Calculated properties

rhombohedral N7 P1 Sn4 [R3]
functional: DFT (r2SCAN)
mh* (harmonic average over directions): 0.502 m_e
SnN2–SnP2 mixing energy (Pa-3 endmembers as reference): 127.3 meV per atom

hexagonal Mg3 Y1 [P6_3/mmc], same cell size and shape as YAl3
functional: hybrid DFT (HSE06)
calculated energy gap: 0.00 eV

tetragonal Ag2 S4 W1 [I-42m], +2% [100] uniaxial strain
functional: hybrid DFT (HSE06)
calculated Eg^dir: 2.490 eV

orthorhombic Cl6 Fr2 K1 Tl3 [Amm2]
functional: DFT-PBEsol
softest optical mode frequency at q = 0 (negative if unstable): -36.48 cm-1
⟨ε∞⟩: 3.337
directionally averaged long-wavelength refractive index: 1.827

cubic Ag1 Cu4 Ti1 [F-43m]
functional: DFT-PBEsol
remark: without LO-TO splitting
highest phonon wavenumber at q = 0 (without LO–TO splitting): 367 cm-1

tetragonal Pt1 Ti2 [I4/mmm]
functional: DFT-PBEsol
ΔHf: -0.72 eV atom⁻¹

ZrTa2VSi2 [Cm]
functional: hybrid DFT (HSE06)
calculated energy gap: 0.00 eV

tetragonal In1 Ir2 Ti1 [P4/mmm]
functional: TPSS
ΔHf: -0.49 eV atom⁻¹

GaAl2P2Sb [I-4m2], +3% biaxial strain in the (001) plane
functional: PET-OMat-S (machine-learned potential)
energy difference ΔE with respect to the unstrained lattice: 12.52 meV per atom
mean in-plane stress σ∥ (positive = tensile): 2.766 GPa

hexagonal Ag4 Al5 Cu1 [P-6m2]
functional: MACE-MPA-0 (machine-learned potential)
softest optical mode frequency at q = 0 (negative if unstable): 28.87 cm-1

Ca2CdZnSe2S2 [C2]
functional: r2SCAN+D3(BJ)-ATM
calculated energy gap: 2.29 eV

rhombohedral ordered In0.6Al0.4P0.4Sb0.6 [R3m]
functional: SevenNet-0 (machine-learned potential)
bulk modulus B: 46 GPa

orthorhombic Au1 Ba1 Mg2 [Cmcm]
functional: hybrid DFT (HSE06)
softest optical mode frequency at q = 0 (negative if unstable): 49.96 cm-1

monoclinic B8 Nb1 V1 [C2/m], 12 GPa
functional: CHGNet 0.3.0 (machine-learned potential)
remark: without LO-TO splitting
highest phonon wavenumber at q = 0 (without LO–TO splitting): 921 cm-1

orthorhombic Ca2 Eu1 Zn2 [Cmmm]
functional: hybrid DFT (HSE06)
calculated energy gap: 0.00 eV

orthorhombic Si2 V1 [Cmcm]
functional: DFT (r2SCAN)
average volume per atom: 12.9 A^3/atom
experimental value: Si2 V1 (P6422): volume 12.82 Å³/atom (diffraction)

tetragonal Br4 Cs1 Ge1 Rb1 [I4mm]
functional: DFT-PBEsol
c13: 8.21 GPa
c33: 34.03 GPa
c44: 3.96 GPa
Poisson's ratio (Hill): 0.311
longitudinal wave speed cL in a polycrystal: 2.684 km/s
aggregate shear-wave velocity VS: 1.406 km/s

tetragonal Al5 Pd1 Y1 [P4/mmm]
functional: MACE-MPA-0 (machine-learned potential)
ΔHf: -0.53 eV atom⁻¹

cubic ordered Si0.75Sn0.25 [Pm-3m]
functional: TPSS
average volume per atom: 17.9 A^3/atom

orthorhombic Ca1 Cd1 Cu4 O6 [Pmm2], (100) biaxial strain, ε∥ = +3%, ε⊥ = 0
functional: DFT (LDA)
mean density of states in a window of roughly ±0.4 eV centred on EF: 0.300 states/eV per atom

TiAuAl [P-62m]
functional: DFT-PBEsol
average volume per atom: 16.3 A^3/atom

hexagonal Al3 Au1 Cu1 Ni1 Y3 [P-6]
functional: DFT-PBEsol
intrinsic resistivity at 300 K: 38.7 μΩ cm

KF2 [I4/mmm]
functional: DFT (r2SCAN)
remark: doubtful: the average over energy may be far from the value at the Fermi level itself, and can even change the other way
mean density of states in a window of roughly ±0.4 eV centred on EF: 0.890 states/eV per atom

tetragonal ordered LaTa1.5Nb0.5Ru3 [I4mm]
functional: HSE03
calculated energy gap: 0.00 eV